We ran LDA on SnSiO$_4$ in Cmmm (biaxially strained by -2% in the (001) plane) and found that its average volume per atom is 9.4 Å3/atom.
In the lab, Mo2Se3Te (alloy, P63/mmc) shows an optical gap of 1.42 eV (1 layer, photoluminescence peak). When Mo$_2$Se$_3$Te in P3m1 (biaxially strained by -0.5% in the (0001) plane) is calculated with PBE0@PBE, the calculated band gap is 1.65 eV.
We ran HSE06 on SnWS$_4$ in P-6m2 (remark: doubtful: the step to a band edge, which was taken from another method's bands, may not hold here) and found that its calculated band gap is 0.34 eV.
When CsKCdSe$_2$ in P-4m2 is calculated with LDA, the average electron effective mass is 0.27 m₀.
When Pb2ZrTiO6 in R3m is calculated with PBEsol, the average volume per atom is 13.3 Å3/atom.
When CdZn$_4$O$_5$ in I-4m2 is calculated with PBEsol, the average volume per atom is 12.6 Å3/atom.
When La$_5$YO$_9$ in P3m1 ([0001]–[1-100] shear strain: +6.75%) is calculated with PBE0@PBE, the calculated E$_g$ (direct) is 6.539 eV.
We ran PBE on HgSiNAs in P3m1 and found that its C44 is 21.91 GPa, its VRH Poisson's ratio is 0.302, its polycrystalline longitudinal sound velocity is 4.205 km/s, its transverse wave speed c$_T$ in a polycrystalline solid is 2.240 km/s and its Debye temperature (elastic) is 277.5 K.
Measurements on Ti2Pd (I4/mmm) find a volume of 16.00 Å³/atom (diffraction). We ran PBE on MoSi2-type Ti$_2$Pd in I4/mmm and found that its average volume per atom is 16.2 Å3/atom.
When InAlN$_2$ in P3m1 (uniaxial strain ∥ [0001]: -1.5%) is calculated with PET-OMat-S (machine-learned potential), the average volume per atom is 13.2 Å3/atom.
When TaNbV2O10 in P4 is calculated with PET-OMAD-S (machine-learned potential), the average volume per atom is 13.2 Å3/atom.
When Hf$_3$Ti$_2$MoN$_6$ in Pm (biaxially strained by -1.6% in the (010) plane) is calculated with r²SCAN, the average volume per atom is 10.5 Å3/atom.
We ran PET-OMat-S (machine-learned potential) on AlBNP in P3m1 (biaxially strained by +1% in the (0001) plane) (remark: without LO-TO splitting) and found that its maximum zone-center phonon frequency (no LO-TO splitting) is 835 1/cm.
When Mo$_2$P$_3$F$_3$ in Cmmm (at a pressure of 6 GPa) is calculated with r²SCAN, the longest Mo–neighbour distance in the first coordination sphere is 2.308 angstrom and the volumetric change is -5.040 %.
We ran PBE on K5Sr2As3 in I4/mmm and found that its calculated E$_g$ (direct) is 0.210 eV.
We ran HSE06@PBE on Cd2SnGeO6 in R3 and found that its calculated E$_g$ (direct) is 2.659 eV.
When unstrained Sc2Ni2Sn (P4/mbm) is measured, the volume is 17.00 Å³/atom (diffraction). When Sc$_2$Ni$_2$Sn in P4/mbm (uniaxial strain ∥ [001]: +1.5%) is calculated with PET-OMAD-S (machine-learned potential), the average volume per atom is 16.5 Å3/atom.
Experimentally, WC (P-6m2) has a volume of 10.38 Å³/atom (diffraction). We ran rev-vdW-DF2 on tungsten carbide in P6$_3$mc and found that its average volume per atom is 12.5 Å3/atom.
When Sn$_3$GeSi$_2$N$_8$ in Pm (biaxially strained by +1.6% in the (010) plane) is calculated with GLLB-SC, the average electron effective mass is 0.24 m₀.
When Mo$_2$RhNiAl$_4$ in R-3m (at a pressure of 8 GPa) is calculated with PBE, the volumetric change is -4.320 %.
We ran PBE on CrC$_2$ in P6/mmm (using the CrB$_2$ cell parameters) and found that its electronic DOS in a window of about ±0.2 eV centered on the Fermi energy is 0.527 states/eV per atom, its average Fermi velocity is 4.622 10⁵ m/s, its degree of spin polarisation around E$_F$ is 27.09 % and its largest single-site spin moment (m$_{max}$) is 2.401 Bohr magnetons.
We ran PBE+D3(BJ) on B$_2$NSb in Cmm2 and found that its E$_{form}$ is 0.63 eV atom⁻¹.
When Sr$_2$Hf$_2$O$_5$Te in I422 (at a pressure of 2 GPa) is calculated with PBEsol, the lattice parameter a is 5.800 angstrom, the c lattice constant is 9.661 angstrom, the density is 7.560 g/cm^3 and the average nearest-neighbour interatomic distance is 2.326 angstrom.
We ran r²SCAN+rVV10 on a 2D form of VWTe$_4$ and found that its calculated band gap is 0.00 eV.
Experimentally, SiC (P3m1) at ambient pressure has a = 3.08, c = 35.277 Å (diffraction). Experimentally, SiC (phase not stated) at ambient pressure has a density of 3.2 g/cm³ (fiber). We ran PBEsol on 14H-SiC in P3m1 (at 7.5 GPa) and found that its lattice parameter a is 3.046 angstrom, its c lattice constant is 34.86 angstrom, its density is 3.327 g/cm^3, its average nearest-neighbour interatomic distance is 1.865 angstrom, its shortest C–X distance (X in the first shell) is 1.864 angstrom and its longest C–neighbour distance in the first coordination sphere is 1.873 angstrom.
When Ti$_2$NbMoS$_8$ in C2/m (biaxially strained by +0.5% in the (100) plane) is calculated with CHGNet 0.3.0 (machine-learned potential), the average volume per atom is 19.3 Å3/atom.
When hexagonal rhenium diboride (at a pressure of 2 GPa) is calculated with LDA, the electronic DOS in a window of about ±0.2 eV centered on the Fermi energy is 0.208 states/eV per atom.
When Hf3N4 in Fd-3m is calculated with PBE, the average electron effective mass is 0.25 m₀.
Experiment gives TiO2 (anatase, I41/amd) a hole mass of 0.8 m_e (298 K). When titanium dioxide in P3$_2$21 is calculated with PBEsol+U (remark: doubtful), the harmonic mean of the directional hole effective masses is 1.731 m₀.
When Ge2SbGaTe5 in P3m1 is calculated with LDA, the average volume per atom is 27.0 Å3/atom.
We ran PBEsol on Pd3TeSe5 in P31m and found that its density is 7.735 g/cm^3, its average nearest-neighbour interatomic distance is 2.534 angstrom, its lattice parameter a is 6.590 angstrom, its c lattice constant is 4.805 angstrom and its mean Pd-site bond distance (CN = 6) is 2.549 angstrom.
When SnC in P63mc (at 16 GPa) is calculated with GW (G₀W₀@PBEsol), the calculated E$_g$ (direct) is 2.057 eV.